| compound | symmetry | system | functional | remark | V/N [Å³ per atom] | experimental value |
|---|---|---|---|---|---|---|
| Ba2MgCu3P4 | P-4m2, #115 | - | PET-OMAD-S (machine-learned potential) | - | 18.5 | - |
| ZnCdC2N4 | P-3m1 | 3 + 3 superlattice | GGA-PBEsol | - | 11.8 | - |
| BaCaO4 | Cmmm, #65 | 1/1 SL | HSE | - | 14.6 | - |
| MnFeNi4Si2 | P4/mmm, #123 | - | MACE-MPA-0 (machine-learned potential) | - | 11.2 | - |
| Zr2V3W | R-3m, #166 | - | r²SCAN | - | 17.0 | - |
| A15 V3Ga | Pm-3n, #223 | - | GGA-PBEsol | - | 13.3 | - |
| B19 TiPd | - | - | GGA-PBEsol | - | 15.1 | TiPd (Pm-3m): volume 16.08 Å³/atom (diffraction) |
| Ti2Ir2SiGe | Pmn21, #31 | - | SevenNet-l3i5 (machine-learned potential) | - | 15.2 | - |
| Ba2Ca2Mg3Cd | Cmm2, #35 | 2/2 SL | r²SCAN+SOC | - | 35.1 | - |
| CdHgZn4Se2Te4 | C222, #21 | 1/1 SL | HSE | - | 26.0 | - |
| HfFeAg4 | F-43m, #216 | - | r²SCAN | - | 17.9 | - |
| Zn2Sn2Ge2P2BiAs | P1, #1 | 1/1 SL | HSE | - | 23.4 | - |
| Hf4Os2Al3In3 | P-3m1 | 2 + 2 superlattice | HSE | - | 18.3 | - |
| CrFe2Ru | I-4m2 | - | GGA-PBEsol | doubtful | 11.4 | - |
| MgGa2Se4 | P-42m, #111 | - | GGA-PBEsol | - | 25.0 | - |
| CdSnN2 | I-42d, #122 | - | SevenNet-l3i5 (machine-learned potential) | - | 16.2 | - |